crystal  symmetry  system  method  remark  formation enthalpy [eV/atom]  experiment
hexagonal Al$_3$ZnCa$_3$Ge$_2$  P-62m, #189  -  MACE-MPA-0 (machine-learned potential)  -  -0.45  -
orthorhombic Hf$_2$B$_3$  Cmcm, #63  -  optPBE-vdW  doubtful: it includes the strain energy of another functional's geometry  -0.88  -
ZnSb2  P21/c  -  LDA  doubtful: it includes the strain energy of another functional's geometry  0.04  -
tetragonal Pt$_2$Hf  I4/mmm, #139  -  r²SCAN+SOC  doubtful: it includes the strain energy of another functional's geometry  -1.07  -
tetragonal TaYO$_4$  I4$_1$/amd, #141  -  MACE-MPA-0 (machine-learned potential)  -  -3.32  TaYO4 (M' monoclinic, P2/c): formation enthalpy -2067 kJ/mol, or -3.571 eV/atom (powder, 298 K, oxide melt solution calorimetry with literature oxide enthalpies)
monoclinic GaAl$_3$HgSb$_4$Te  Pm, #6  -  PBEsol  -  -0.12  -
trigonal AuV$_8$Ta$_3$  P3m1, #156  -  SevenNet-0 (machine-learned potential)  -  -0.08  -
monoclinic Pd$_2$AsSe  P2$_1$/c, #14  -  MACE-MPA-0 (machine-learned potential)  -  -0.33  -
InSn  P-6m2  -  HSE06  doubtful: it includes the strain energy of another functional's geometry  0.11  -
tetragonal Al$_3$V$_2$  P4/m, #83  -  LDA  doubtful: it includes the strain energy of another functional's geometry  -0.20  -
trigonal TiZr$_2$Se$_6$  P-31m, #162  -  r²SCAN+D3(BJ)  -  -1.47  -
monoclinic AlSc$_4$YN$_6$  C2/m, #12  -  HSE06  doubtful: it includes the strain energy of another functional's geometry  -1.79  -
orthorhombic NiCu$_3$Te$_2$Se$_2$  Cmm2, #35  -  TM  -  -0.04  -
monoclinic Zn$_2$Sr$_4$SbP$_3$  Cm, #8  -  AM05  doubtful: it includes the strain energy of another functional's geometry  -0.93  -
orthorhombic IrCo$_5$V$_6$  Immm, #71  -  PBEsol  -  -0.13  -
monoclinic PtTiSe$_4$  C2/m, #12  nanosheet, 1-layer  optB88-vdW  -  -0.66  -